Computed values

compound, space group, functional, remark, enthalpy of formation [eV atom⁻¹], experimental value
HfVGa, Imma, DFT (PBEsol), -, -0.36, -
Li₂ZnSiSe₂S₂, C2, optPBE-vdW, -, -1.01, -
AgSn₂, Pnnm, DFT (PBEsol), -, 0.06, -
TaNbV2N4, Pmm2, optPBE-vdW, -, -1.26, -
YRh, P6₃/mmc, HSE06 hybrid DFT, -, -0.95, "YRh (Pm-3m): formation enthalpy -152.2 kJ/mol, or -0.7887 eV/atom (powder, direct synthesis calorimetry at 1473 K)"
Ga₄Sb₃P, P-43m, r²SCAN+rVV10, -, -0.23, -
KNaTa₂O₆, Fm-3m, r2SCAN meta-GGA, -, -2.93, -
Ca₄Sn₂Te₇Se, Pm, SCAN+rVV10, doubtful: it includes the strain energy of another functional's geometry, -1.03, -